{"compound": "cubic ScBiO₃", "space_group": "No. 221", "method": "HSE06", "calculated band gap [eV]": 1.57}
{"compound": "tetragonal ZrSnPb₂O₆", "space_group": "No. 123", "method": "HSE06@PBE", "calculated band gap [eV]": 3.58}
{"compound": "rhombohedral Ga₄P₂AsSb", "space_group": "No. 160", "method": "r2SCAN+SOC", "calculated band gap [eV]": 0.00}
{"compound": "3R-MoSSe", "method": "GW (G0W0@PBE)", "calculated band gap [eV]": 0.96, "experiment": "MoSSe (P3m1): band gap 1.96 eV (film, 1 layer, 13 K, scanning tunnelling spectroscopy)"}
{"compound": "ZrTiO4", "space_group": "P-4m2", "method": "GW (G0W0@PBE)", "calculated band gap [eV]": 3.78, "experiment": "ZrTiO4 (alloy, Pbcn): band gap 3.65 eV (diffuse reflectance at room temperature)"}
{"compound": "tetragonal ordered Mg₀.₅Cd₀.₅O", "space_group": "No. 123", "method": "PBE", "calculated band gap [eV]": 0.42}
{"compound": "orthorhombic AlGaIn₂Sb₄", "space_group": "No. 25", "system": "+2% biaxial strain in the (001) plane", "method": "PBEsol", "calculated band gap [eV]": 0.00}
{"compound": "trigonal NiCoRuGe₆", "space_group": "No. 156", "system": "+3.6% shear strain between [1-100] and [0001]", "method": "PBE", "calculated band gap [eV]": 0.00}